* tetragonal SnZnCu2Se4 (space group I-42m): PBE+D3 calculated band gap 0.0 eV [experiment: SnZnCu2Se4 (tetragonal (kesterite or stannite), I-4): band gap = 0.95 eV (300 K, spectroscopic ellipsometry)]
* monoclinic SiO2 (space group Cc), uniaxial [100] strain of -4.5%, laterally clamped: GGA-PBEsol calculated band gap 5.6 eV [experiment: unstrained SiO2 (phase not stated): band gap = 9.0 eV (indirect)]
* elpasolite InNaCs2Cl6, +1.6% (001) biaxial strain: HSE06@PBE calculated band gap 4.5 eV [experiment: unstrained InNaCs2Cl6 (Fm-3m): optical gap = 4.9 eV (powder, UV-vis absorption)]
* LiCuBr2 (space group P-4m2), -0.75% biaxial strain in the (001) plane: B3PW91 calculated band gap 3.1 eV
* monoclinic ordered Ge1.5Si1.5N4 (space group C2), +1% (010) biaxial strain: GGA-PBEsol calculated band gap 2.8 eV
* cubic WZnO4 (space group F-43m): MS2 calculated band gap 5.3 eV
* hexagonal In2TlNaC2 (space group P-6m2): r²SCAN calculated band gap 0.0 eV
* hexagonal TiO2 (space group P6422), -2% (0001) biaxial strain: LDA calculated band gap 3.4 eV [experiment: unstrained TiO2 (anatase, I41/amd): band gap = 3.23 eV]
* La4Y2O9 (space group C2/m), -0.75% biaxial strain in the (001) plane: r²SCAN calculated band gap 4.2 eV
* HfZrTi2S8 (space group Pm), -3.6% biaxial strain in the (001) plane: GW (G0W0@PBE) (remark: doubtful: the step to a band edge, which was taken from another method's bands, may not hold here) calculated band gap 0.7 eV
* tetragonal HfO2 (space group P42/nmc), at p = 20 GPa: GW (G0W0@PBE) calculated band gap 6.0 eV [experiment: HfO2 (amorphous) at ambient pressure: band gap = 5.7 eV (electron energy loss spectroscopy)]
* zinc blende GaAs (space group F-43m), -2.4% (001) biaxial strain: GGA-PBEsol calculated band gap 0.2 eV [experiment: unstrained GaAs (cubic, F-43m): band gap = 1.4 eV (298 K)]
* CsCl-type RuV, +2% (001) biaxial strain: WC calculated band gap 0.0 eV [experiment: unstrained RuV (CsCl type, Pm-3m): band gap = 0 eV (a metal, no gap)]
* trigonal ordered ZrS0.5Se1.5 (space group P-3m1), P-3m1-ordered, unlike-pair fraction 25%: HSE06@PBE calculated band gap 1.0 eV
* trigonal ordered AlTe0.5Se0.25S0.25 (space group P3m1), uniaxially strained by +1% along [1-100]: GLLB-SC calculated band gap 1.8 eV
* orthorhombic GaCuO2 (space group Cmc21), at p = 2.5 GPa: LDA calculated band gap 0.0 eV [experiment: GaCuO2 (delafossite) at ambient pressure: optical gap = 3.6 eV (direct absorption edge)]
* hexagonal BeSnS2 (space group P-6m2): GGA-PBE calculated band gap 1.2 eV
* rhombohedral ordered BiSbSe0.5Te2.5 (space group R3m), -1.5% (0001) biaxial strain: LDA (remark: doubtful: the gap is so narrow that the bands may be crossed or inverted) calculated band gap 0.1 eV
* AgInTe2 (space group P4/mmm): HSEsol calculated band gap 0.0 eV [experiment: AgInTe2 (I-42d): band gap = 0.95 eV (300 K, thermal gap)]
* rock salt LiCl: GW (G0W0@PBEsol) calculated band gap 9.1 eV [experiment: band gap = 9.4 eV (NaCl structure)]
* galena (PbS) (space group Fm-3m): RPBE calculated band gap 0.7 eV [experiment: band gap = 0.42 eV (300 K)]
* ordered InSbS0.5Te2.5, free-standing 2D crystal, same cell size and shape as Bi2Sb2STe5: HSE06@PBE calculated band gap 0.9 eV
* rhombohedral ordered ZrS1.5Se0.5 (space group R3m): GFN1-xTB (tight binding) (remark: doubtful: it relaxed to a cell whose proportions differ from the given one's by over 8%) calculated band gap 0.0 eV
* cubic perovskite RbZnF3 (space group Pm-3m), +2% biaxial strain in the (110) plane, other dimensions held: GW (G0W0@LDA) calculated band gap 7.4 eV
* tetragonal TiBaO3 (space group P4mm): LAK calculated band gap 2.2 eV [experiment: band gap = 3.2 eV]
* hexagonal ordered InSe0.75S0.25 (space group P-6m2): r2SCANh calculated band gap 1.2 eV
* rhombohedral Nb2Ge3C5 (space group R3m), same cell size and shape as Nb2Si3C5: AM05 calculated band gap 0.0 eV
* zircon VLuO4: PBE0 calculated band gap 5.2 eV [experiment: band gap = 3.87 eV (luminescence excitation spectra)]
* orthorhombic NiCuRu2 (space group Pmmm), (001) biaxial strain, ε_∥ = +3%, ε_⊥ = 0: PW91 calculated band gap 0.0 eV
* tetragonal TaScO4 (space group P-4m2): GGA-PBEsol calculated band gap 2.5 eV
* monoclinic TiSi2O6 (space group C2): HSE calculated band gap 6.0 eV
* CdZn5O6 (space group Cm), +2.4% biaxial strain in the (100) plane: revPBE calculated band gap 0.5 eV